1. AgAlTe₄Zn₂ (space group I-42m, #121): HSE06 hybrid DFT calculated energy gap 2.01 eV
2. InS₃Si (space group P1, #1): r2SCAN meta-GGA calculated energy gap 3.06 eV
3. Cl₂Hf₃Nd₂O₈ (space group Pbcn, #60): HSE06 hybrid DFT (remark: 4f levels left out) calculated energy gap 6.19 eV
4. H3PO4 (space group R3): HSE06 hybrid DFT calculated energy gap 8.05 eV
5. Ni₄Sc₃Si₄ (space group Immm, #71): r2SCAN meta-GGA calculated energy gap 0.00 eV
6. CCrGeV (space group P-3m1, #164): DFT (PBEsol) calculated energy gap 0.00 eV
7. Ba2CaWO6 (space group I4/m): HSE06 hybrid DFT calculated energy gap 4.35 eV [expt.: band gap 3.6 eV (powder, diffuse reflectance)]
8. GaSe2 (space group P21/c): DD-RSH-CAM with spin-orbit coupling calculated energy gap 2.15 eV
9. GaPSZn (space group R3m, #160), start: r²SCAN: GW (G0W0@r²SCAN) calculated energy gap 3.03 eV
10. P₃Ru (space group P-1, #2): GW (G0W0@HSE06) calculated energy gap 1.71 eV
11. F₈Sc₂Sr (space group I-42m, #121): r2SCAN meta-GGA calculated energy gap 7.34 eV
12. Ca₆H₂₆Mg₇ (space group C2/m, #12): HSE06 hybrid DFT calculated energy gap 3.77 eV
13. GaAlAsP (space group Cc): HSE06 hybrid DFT calculated energy gap 2.13 eV
14. Hf₃N₄Y (space group R-3m, #166): r2SCAN meta-GGA calculated energy gap 0.00 eV
15. Li₂O₄PbSi (space group I-42m, #121): HSE06 hybrid DFT calculated energy gap 4.43 eV
16. orthorhombic O₃PrV: HSE06 hybrid DFT (remark: 4f levels left out) calculated energy gap 2.78 eV